Computed values

N12 run on tetragonal Cd₃MnSe₄ [P4̄2m] finished: calculated band-gap energy = 0.68 eV
r2SCAN0 run on triclinic BiHgCsBr₃Cl₃ [P1], using the RbHgBiBr₃Cl₃ cell parameters finished: calculated lowest direct band-gap energy E_dir = 4.898 eV
PBEsol run on monoclinic TaInO₄ [C2/m], +1.5% [010] uniaxial strain finished: mean atomic volume = 14.3 A^3/atom; vs experiment: unstrained TaInO4 (P2/c): volume = 11.98 Å³/atom (diffraction)
HSE06 run on hexagonal AuBaSi [P6̄m2] finished: calculated band-gap energy = 0.00 eV
PBEsol run on monoclinic CaBa₂B₂SeS₅ [Cm] finished: calculated band-gap energy = 1.93 eV
optPBE-vdW run on VZnAl2 [I-4m2] finished: N(E) within ~0.2 eV of EF = 0.587 states/eV per atom, average Fermi velocity = 3.198 10⁵ m/s
PBE0 run on tetragonal Sr₄AgLi₃As₄ [I4̄2m] finished: calculated band-gap energy = 1.85 eV
r²SCAN run on Cd4HgSe5 [I-4m2] finished: formation energy = -0.66 eV per atom
PBEsol run on Hf2PdNi3Al2 [P-4m2] finished: formation energy = -0.67 eV per atom
optB88-vdW run on LaRu2Si2N [I4/mmm], +1.5% uniaxial strain along [110] finished: mean atomic volume = 16.4 A^3/atom
PBE0 run on NaCl-type CdS, +0.5% [111] uniaxial strain finished: calculated lowest direct band-gap energy E_dir = 3.177 eV; vs experiment: unstrained CdS (hexagonal, P63mc): band gap = 2.42 eV
r2SCAN+SOC run on monoclinic Ba₄TeSI₂ [P2/m] finished: N(E) within ~0.2 eV of EF = 0.472 states/eV per atom